| Compound | Space group | Case | Theory | Remark | Result | lab value |
|---|---|---|---|---|---|---|
| rhombohedral LaHBrI | R3m | at 2 GPa | vdW-DF-cx | - | frequency of the lowest Γ-point optical mode (negative values denote imaginary frequencies) 92.61 1/cm | - |
| tetragonal MgHgZn2Te4 | P-4m2 | - | r2SCAN | - | frequency of the lowest Γ-point optical mode (negative values denote imaginary frequencies) 26.65 1/cm | - |
| tetragonal In2NAs | P-4m2 | -2.4% biaxial strain in the (001) plane | PBEsol+SOC | - | near-Fermi-level density of states (DOS, window half-width ≈ 0.2 eV) 0.223 states/eV per atom; average electron speed at the Fermi level 3.076 10⁵ m/s | - |
| Lu10CuAu | I4/mmm | - | r2SCAN | - | a-axis lattice constant 4.826 Å; lattice parameter c 27.36 Å; mass density 10.48 g/cm³; average distance from each atom to its closest neighbor 3.191 Å; shortest Au–X distance (X in the first shell) 2.970 Å; distance from Au to its farthest first-shell neighbor 2.970 Å | - |
| orthorhombic NbNi2 | Cmcm | - | LDA | - | near-Fermi-level density of states (DOS, window half-width ≈ 0.2 eV) 0.727 states/eV per atom | - |
| cubic RhAsSe | P213 | -1.5% biaxial strain in the (111) plane | r2SCAN | - | ΔE vs. the undeformed cell 6.915 meV atom⁻¹; mean in-plane stress (negative in compression) -4.284 GPa | - |
| trigonal TiNi2As2 | P-3m1 | - | vdW-DF-cx | - | near-Fermi-level density of states (DOS, window half-width ≈ 0.2 eV) 0.775 states/eV per atom | - |
| trigonal ScPd2Zn2 | P-3m1 | - | HSE06 | - | near-Fermi-level density of states (DOS, window half-width ≈ 0.2 eV) 0.447 states/eV per atom | - |
| LaLuIr4B4N2 | Cmmm | - | LDA | doubtful: it includes the strain energy of another functional's geometry | energy relative to the composition-weighted average of LaIr2B2N and LuIr2B2N in their I4/mmm forms 6.127 meV atom⁻¹ | - |
| rhombohedral Hf3Al2B4 | R32 | +0.8% uniaxial strain along [1-100] | PET-OMAD-S (machine-learned potential) | - | frequency of the lowest Γ-point optical mode (negative values denote imaginary frequencies) 108.9 1/cm | - |
| tetragonal RuPd2NiGe2 | P-4m2 | +1.5% uniaxial strain along [001] | r2SCAN | - | average transverse strain -0.662 % | - |
| Ba2ZnH6 | P-3m1 | +2.4% biaxial strain in the (0001) plane | r2SCAN | - | a-axis lattice constant 5.655 Å; lattice parameter c 4.510 Å; mass density 4.602 g/cm³; average distance from each atom to its closest neighbor 2.059 Å; shortest Ba–X distance (X in the first shell) 2.732 Å; distance from Ba to its farthest first-shell neighbor 2.896 Å | - |
| rhombohedral Sn2AsS | R-3m | -3.6% uniaxial strain along [11-20], other dimensions held | HISS | doubtful | ΔE vs. the undeformed cell 9.030 meV atom⁻¹ | - |
| cubic TiAuZn2 | Fm-3m | - | MACE-MPA-0 (machine-learned potential) | - | bulk modulus 118 GPa | - |
| trigonal In3GaB2As6 | P3m1 | - | PBEsol | - | frequency of the lowest Γ-point optical mode (negative values denote imaginary frequencies) 28.87 1/cm | - |
| monoclinic Ag2Cu3Al2 | C2/m | - | r2SCAN | - | atomic volume 14 Å^3/atom | - |
| orthorhombic Cd2Zn2STeSe2 | Amm2 | - | Stillinger-Weber (force field) | - | atomic volume 26 Å^3/atom | - |
| tetragonal In5P2AsSb2 | I-4m2 | - | PBEsol | - | C44 31.94 GPa; Poisson's ratio ν_H in the Hill approximation 0.299; calculated Vickers hardness (empirical relation) 3.732 GPa; longitudinal sound velocity v_l (polycrystalline) 4.000 km s⁻¹; polycrystalline transverse sound velocity 2.142 km s⁻¹; Debye temperature from elastic constants 230.7 K | - |
| Ru5Ge2Si3 | P4/mmm | - | PET-OMAD-S (machine-learned potential) | - | frequency of the lowest Γ-point optical mode (negative values denote imaginary frequencies) 58.53 1/cm | - |
| tetragonal Cu2MgO4 | I41/amd | - | PBEsol | - | atomic volume 11 Å^3/atom | - |
| rhombohedral KLaS2 (potassium lanthanum sulfide) | R-3m | +1.5% uniaxial strain along [1-100] | HSE06 | - | atomic volume 29 Å^3/atom | unstrained KLaS2 (R-3m): volume = 28.79 Å³/atom (300 K, diffraction) |
| hexagonal Ca3SeC3 | P-6m2 | - | rev-vdW-DF2 | - | harmonic mean of the directional hole effective masses 0.634 mₑ | - |
| Cu2Sb-type manganese aluminum germanide | - | -1% uniaxial strain along [001] | SevenNet-0 (machine-learned potential) | without LO-TO splitting | highest phonon wavenumber at q = 0 (without LO–TO splitting) 299 1/cm | - |
| trigonal Hg5MnSe2Te4 | P3m1 | - | r2SCAN | not the ground state | formation enthalpy -0.3 eV atom⁻¹ | - |